First-principles data

B2 CoAl was studied in HSE06 (remark: without LO-TO splitting), where its highest optical phonon frequency at Γ equals 341 cm-1. tetragonal Ni4Zn3Al (space group I4/mmm, tetragonal) (at 5 GPa) was studied in HSE03, where its average volume per atom equals 11 A^3/atom. tetragonal AuTi2As3 (space group P-4m2, tetragonal) was studied in PBEsol, where its average volume per atom equals 17 A^3/atom. Within PBEsol, tetragonal Sc2GaAlN4 (space group P4/mmm, tetragonal) is found to have an average volume per atom of 10 A^3/atom. Within rVV10, monoclinic HfWMo2Te8 (space group C2, monoclinic) is found to have an average volume per atom of 28 A^3/atom. Within PBEsol, CoCu2Al3 (space group C2/m) (remark: doubtful: the cell and its end members may not have kept one structure) is found to have a CoAl–CuAl mixing energy (Pm-3m endmembers as reference) of -31.41 meV atom⁻¹. Within r2SCAN, rhombohedral YNb3Al8 (space group R3m, rhombohedral) is found to have a bulk resistivity at room temperature of 62 micro-ohm cm. L12 MnNi3 (space group Pm-3m, cubic) (-1.6% biaxial strain in the (001) plane) was studied in MEAM (force field), where its average volume per atom equals 11 A^3/atom. Experimentally, unstrained MnNi3 (Pm-3m) has a volume of 11.60 Å³/atom (diffraction). trigonal Ca3SSe2 (space group P-3m1, trigonal) was studied in HSE06, where its theoretical bandgap equals 3.1 eV. Within PBEsol, rhombohedral VCo3Si4 (space group R3, rhombohedral) (remark: without LO-TO splitting) is found to have a highest optical phonon frequency at Γ of 458 cm-1. orthorhombic Sr2Ag2AsPO8 (space group Amm2, orthorhombic) (+1% uniaxial strain along [010]) was studied in PBEsol (remark: without LO-TO splitting), where its highest optical phonon frequency at Γ equals 981 cm-1. Within r2SCAN, rhombohedral PdPtH6 (space group R-3, rhombohedral) is found to have a ΔE_f of 0.1 eV atom⁻¹. Within PET-OMAD-S (machine-learned potential), fluorite-type CoSi2 (space group Fm-3m) is found to have an average volume per atom of 12 A^3/atom. Measurements on it find a volume of 12.87 Å³/atom (diffraction). orthorhombic LiInSi2O6 (space group C222, orthorhombic) was studied in r2SCAN, where its ΔE_f equals -2.6 eV atom⁻¹. stannite Cu2ZnGeSe4 (space group I-42m, tetragonal) was studied in r2SCAN, where its ΔE_f equals -0.4 eV atom⁻¹. hexagonal Sc2CSe (space group P63/mmc, hexagonal) was studied in mBEEF, where its average volume per atom equals 17 A^3/atom.